Simulation summary

Within MACE-MPA-0+D3(BJ) (machine-learned potential), orthorhombic MgSiSb₂O₈ (Amm2) is found to have a lowest q = 0 optical phonon frequency ν_opt (minus sign if imaginary) of 72.56 1/cm.

InAlP2 (R3m) (+1% biaxial strain in the (0001) plane) was studied in vdW-DF-cx, where its computed smallest valence-to-conduction band gap at the same k-point equals 1.249 eV. Experimentally, In0.5Al0.5P (zincblende random alloy, F-43m) has a smallest direct gap of 2.6 eV (film, low-temperature optical absorption).

cubic AgAu₂Sn (F-43m) was studied in PET-MAD-S 1.6 (machine-learned potential), where its formation energy from the elements equals 0.1 eV atom⁻¹.

orthorhombic VTa₂NbO₈ (Cmmm) was studied in GGA-PBEsol, where its net magnetization equals 0.3 μ_B/atom.

Within GGA-PBE, HfTi3N2 (Amm2) is found to have a D(E) averaged from about 0.2 eV below to about 0.2 eV above EF of 0.470 states/eV per atom.

tetragonal GaBP₂ (P-4m2) was studied in GGA-PBE, where its mean atomic volume equals 16 Å^3/atom.

orthorhombic Mg₃ZnO₄ (Pmm2) was studied in rigid-ion Morse (force field), where its mean atomic volume equals 11 Å^3/atom.

Within PET-OMat-S (machine-learned potential), monoclinic PtPdTe₄ (P2/m) (remark: doubtful: it includes the strain energy of another functional's geometry) is found to have a formation energy from the elements of -0.4 eV atom⁻¹.